{"formula": "Ca6Pd5RhF24", "sg": "P-1, #2", "xc": "HSE", "mean atomic volume [Å3/atom]": 14.0}
{"formula": "Mg2P2O7", "sg": "P42/ncm", "xc": "r²SCAN+rVV10", "mean atomic volume [Å3/atom]": 18.9, "experiment": "Mg2P2O7 (P21/c): volume = 10.82 Å³/atom (296 K, diffraction)"}
{"formula": "MnCr2S4", "sg": "C2/m, #12", "xc": "r²SCAN", "mean atomic volume [Å3/atom]": 17.4, "experiment": "MnCr2S4 (Fd-3m): volume = 18.45 Å³/atom (diffraction)"}
{"formula": "CoSnF7", "sg": "P-1, #2", "xc": "r²SCAN+U+rVV10", "mean atomic volume [Å3/atom]": 13.3}
{"formula": "Sc3InSe4", "sg": "Cmmm, #65", "xc": "r²SCAN+rVV10", "mean atomic volume [Å3/atom]": 22.3}
{"formula": "TaNbSi2N6", "sg": "Pm, #6", "xc": "r²SCAN", "mean atomic volume [Å3/atom]": 11.7}
{"formula": "Mo2PdCu", "sg": "I4/mmm, #139", "xc": "r²SCAN", "mean atomic volume [Å3/atom]": 14.3}
{"formula": "CsK2NaGe2Si2", "sg": "Pnma, #62", "xc": "r²SCAN", "mean atomic volume [Å3/atom]": 33.0}
{"formula": "La2Mg3N4", "sg": "P21/c, #14", "xc": "r²SCAN", "mean atomic volume [Å3/atom]": 15.6}
{"formula": "ordered Zr0.25Ti0.75N", "sg": "Cmmm, #65", "xc": "r²SCAN", "mean atomic volume [Å3/atom]": 10.2}
{"formula": "Rb2SrBeH6", "sg": "P21, #4", "xc": "r²SCAN", "mean atomic volume [Å3/atom]": 16.6}
{"formula": "In2Sn2S5", "sg": "Pmc21, #26", "xc": "r²SCAN+rVV10", "mean atomic volume [Å3/atom]": 23.7}
{"formula": "Ba3Sc2P4", "sg": "C2/c, #15", "xc": "r²SCAN", "mean atomic volume [Å3/atom]": 31.0}
{"formula": "SrSn2", "sg": "R-3m, #166", "xc": "GGA-PBEsol", "mean atomic volume [Å3/atom]": 32.7}
{"formula": "Fe2RhPd", "sg": "I4/mmm, #139", "xc": "r²SCAN", "mean atomic volume [Å3/atom]": 13.6}
{"formula": "GdCu2InCr8S16", "sg": "R3m", "xc": "r²SCAN", "mean atomic volume [Å3/atom]": 18.7}
{"formula": "BaLa4Si3O13", "sg": "P63, #173", "xc": "r²SCAN", "mean atomic volume [Å3/atom]": 14.5}
{"formula": "AlWO3", "sg": "R-3, #148", "xc": "r²SCAN", "mean atomic volume [Å3/atom]": 9.6}
{"formula": "Mg3VN2Se2", "sg": "P21/c, #14", "xc": "r²SCAN+rVV10", "mean atomic volume [Å3/atom]": 16.0}
{"formula": "MgNi3S4", "sg": "R-3m, #166", "xc": "r²SCAN", "mean atomic volume [Å3/atom]": 15.0}
{"formula": "Ru3H", "sg": "P63/mmc, #194", "xc": "r²SCAN", "mean atomic volume [Å3/atom]": 10.7}
{"formula": "VTeF2", "sg": "I41/amd, #141", "xc": "r²SCAN+U", "mean atomic volume [Å3/atom]": 21.2}
{"formula": "Al2MoO5", "sg": "P-1", "xc": "r²SCAN", "mean atomic volume [Å3/atom]": 10.6}
{"formula": "ordered Sr0.5Ca0.5S", "sg": "R-3m, #166", "xc": "r²SCAN", "mean atomic volume [Å3/atom]": 25.3}